Computed values

Q: What does PBEsol give for La2MnCoSi6 [Amm2] (-0.75% biaxial strain in the (001) plane)?
A: The atomic volume is 17 Å³ per atom.

Task: estimate the GFN1-xTB (tight binding) result for wurtzite BeTe [P63mc] (+0.75% biaxial strain in the (11-20) plane).
Answer: atomic volume 22 Å³ per atom

Task: estimate the PBEsol result for ordered Cd0.6Zn0.4Te [I-4m2].
Answer: calculated electronic band gap 0.8 eV
Measurements on Cd0.6Zn0.4Te (alloy, F-43m) find a band gap of 1.84 eV (film, 4.5 K, exciton photoluminescence plus binding energy).

Task: estimate the PBEsol result for PdBa2Ge [R3m].
Answer: bulk resistivity × MFP, directional mean 44.12 10⁻¹⁶ Ω m², (ρλ)_ab 35.71 10⁻¹⁶ Ω m², ρ_0 × λ (∥ c) 83.35 10⁻¹⁶ Ω m² and ν_VRH 0.337

Task: estimate the r²SCAN result for SnLiRbCl6 [P312].
Answer: ΔE_f -1.6 eV atom⁻¹

Q: What does PET-OMAD-S (machine-learned potential) give for AlIn3SbN3 [Pmm2]?
A: The bulk elastic modulus is 99 GPa.

Q: What does r²SCAN give for MgCO3 [P321] (-2% [0001] uniaxial strain)?
A: The calculated minimum vertical band gap is 5.893 eV.

Task: estimate the optB88-vdW result for Sn2ZrS4Se2 [P3m1] (+3% [11-20] uniaxial strain, lateral dimensions fixed).
Answer: total energy per atom referenced to zero strain 7.434 meV atom⁻¹ and uniaxial stress σ (positive in tension) 3.102 GPa

Q: What does PBEsol+SOC give for Li8Cr [I4/mmm]?
A: The electronic DOS in a window of about ±0.2 eV centered on the Fermi energy is 0.429 states/eV per atom, the largest single-site spin moment (m_max) is 4.017 Bohr magnetons and the largest single-atom μ_orb (magnitude) is 0.014 Bohr magnetons.

Q: What does PBEsol give for Pt2Ta [Immm] (sheared by +2.4% between the [100] and [010] axes) (remark: without LO-TO splitting)?
A: The highest-frequency Γ mode without LO–TO splitting is 173 cm⁻¹.

Task: estimate the HSE06 result for Zn2BeGe3As6 [C2] (remark: doubtful).
Answer: calculated minimum vertical band gap 0.536 eV

Q: What does r²SCAN give for HgCs2Se2 [I4/mmm]?
A: The lowest optical phonon frequency at Γ (imaginary shown as negative) is 10.61 cm⁻¹.

Q: What does r²SCAN give for Cu8RhNi [P2/m]?
A: The lowest optical phonon frequency at Γ (imaginary shown as negative) is 64.77 cm⁻¹.

Q: What does PET-OMat-S (machine-learned potential) give for AgBaSi [P6_3/mmc]?
A: The bulk elastic modulus is 42 GPa.

Task: estimate the MACE-MPA-0 (machine-learned potential) result for ZrCdNa2O4 [I-4].
Answer: ΔE_f -2.2 eV atom⁻¹

Task: estimate the HISS+SOC result for ordered Zn0.2Cd0.2Hg0.6S0.2Te0.8 [Cm].
Answer: atomic volume 31 Å³ per atom